First-principles data

[r2SCAN meta-GGA] orthorhombic ScPdAl (space group Pnma, orthorhombic): V/N = 17.6 Å^3/atom
[r²SCAN+rVV10] triclinic Pt3BrCl5 (space group P1, triclinic): V/N = 23.2 Å^3/atom
[r2SCAN meta-GGA] tetragonal NaLiF2 (space group I41/amd, tetragonal): V/N = 10.2 Å^3/atom
[r2SCAN meta-GGA] monoclinic MnFe2IrO8 (space group P2, monoclinic): V/N = 9.8 Å^3/atom
[r2SCAN meta-GGA] Rb9Rh2O9 (space group C2/m): V/N = 21.1 Å^3/atom
[DFT (PBE)] tetragonal LuIr2GeSi (space group P4/nmm, tetragonal): V/N = 17.2 Å^3/atom
[r2SCAN meta-GGA] monoclinic Lu4N2S3 (space group C2/m, monoclinic): V/N = 19.7 Å^3/atom
[r²SCAN+U] K2Ni3F9 (space group P-3m1): V/N = 12.9 Å^3/atom
[DFT (PBE)] orthorhombic Ta4PtB4 (space group Immm, orthorhombic): V/N = 11.9 Å^3/atom
[r2SCAN meta-GGA] orthorhombic barium metasilicate (space group Pnma, orthorhombic): V/N = 16.1 Å^3/atom
[r²SCANh] AlSbTe (space group Pm): V/N = 36.0 Å^3/atom
[r2SCAN meta-GGA] tetragonal Li2YAlO4 (space group I-42m, tetragonal): V/N = 10.2 Å^3/atom
[r2SCAN meta-GGA] orthorhombic Mg3MoN4 (space group Cmcm, orthorhombic): V/N = 13.3 Å^3/atom
[r²SCAN+D4] trigonal Bi2Sb4Te6Se3 (space group P-3m1, trigonal): V/N = 31.7 Å^3/atom
[r2SCAN meta-GGA] tetragonal aluminum fluoride (space group I-42d, tetragonal): V/N = 9.7 Å^3/atom; vs experiment: AlF3 (R-3c): volume = 10.90 Å³/atom (diffraction)
[DFT (PBE)] orthorhombic CdAlIrS4 (space group Imma, orthorhombic): V/N = 19.6 Å^3/atom
[r2SCAN meta-GGA] hexagonal NaCu4Se4 (space group P63/mmc, hexagonal): V/N = 19.4 Å^3/atom
[r2SCAN meta-GGA] orthorhombic BaSiO2(OH)2 (space group Fdd2, orthorhombic): V/N = 12.3 Å^3/atom
[r2SCAN meta-GGA] monoclinic rubidium metaphosphate (space group P21/c, monoclinic): V/N = 16.6 Å^3/atom; vs experiment: volume = 16.50 Å³/atom (diffraction)
[DFT (PBE)] cubic cesium hexachloroplatinate (space group Fm-3m, cubic): V/N = 33.0 Å^3/atom; vs experiment: volume = 29.35 Å³/atom (diffraction)
[r2SCAN meta-GGA] NaNiGe (space group I-42m): V/N = 17.2 Å^3/atom
[HSE06 hybrid DFT] orthorhombic bismuth indate (space group Pnma, orthorhombic): V/N = 13.7 Å^3/atom; vs experiment: volume = 13.99 Å³/atom (diffraction)
[r²SCAN+U] rhombohedral NiMnCr2O6 (space group R3, rhombohedral): V/N = 9.6 Å^3/atom
[r²SCAN+rVV10] monoclinic BiAsPoSe2 (space group P21/c, monoclinic): V/N = 29.9 Å^3/atom